Calculated properties

Task: estimate the DFT-HSE06 result for trigonal GaIn2P2As (P3m1).
Answer: theoretical widest band gap in the vicinity of the Fermi level 1.426 eV and theoretical energy gap between occupied and unoccupied states 1.426 eV

Task: estimate the r2SCAN+D3(BJ)-ATM result for the (11-20) face of rhombohedral InGaS3 (R3c) (thickness t = 9.5 Å).
Answer: electron affinity (EA) 5.3 eV

Experimentally, Si (Fd-3m) has a band gap of 1.1 eV (diamond cubic).
Task: estimate the r2SCAN+rVV10 result for diamond cubic elemental silicon.
Answer: theoretical E_gap 0.8 eV

Task: estimate the PET-OMAD-S (machine-learned potential) result for the (001) surface of NbPdSi (Pnma) (3.7 Å film).
Answer: surface energy 2.2 J m⁻²

Task: estimate the DFT-PBEsol result for neutral interstitial H (H_i) in orthorhombic indium monochloride (Cmcm) (24-atom supercell, In-rich conditions).
Answer: defect formation energy 1.4 eV

Task: estimate the rSCAN result for the (1 1 0) face of tetragonal VAu4 (I4/m) (thickness t = 9.2 Å) (remark: doubtful: it includes the strain energy of another functional's geometry).
Answer: surface energy 1.1 J m⁻²

Task: estimate the LAK result for Mg-site Pb (Pb_Mg) in trigonal Au3Mg2 (P-3m1) (doped with 25% lead).
Answer: DOS within ~0.4 eV of E_F 0.342 states/eV per atom

Task: estimate the DFT-PBE result for the (0 1 0) face of orthorhombic Fe5Ni (Cmmm) (thickness t = 3.9 Å).
Answer: magnetic moment per atom 2.4 μ_B/atom

Task: estimate the DFT-PBE result for monoclinic YGaAlN3 (Cm).
Answer: electron effective mass m* 0.69 m₀

Q: What does DFT-PBE give for a neutral S vacancy (V_S) (site 5 of 5) in trigonal Hf2TaS5Se (P3m1) (36-atom host supercell)?
A: The DOS within ~0.4 eV of E_F is 0.227 states/eV per atom.

Task: estimate the DFT (LDA) result for trigonal Ga4Al2N5P (P3m1).
Answer: DOS within ~0.4 eV of E_F 0.050 states/eV per atom

Task: estimate the DFT-PBE result for trigonal CuAlNCl (P3m1).
Answer: lowest zone-center optical phonon frequency (negative if imaginary) 56.33 cm⁻¹, average high-frequency dielectric constant 5.658 and mean long-wavelength refractive index 2.379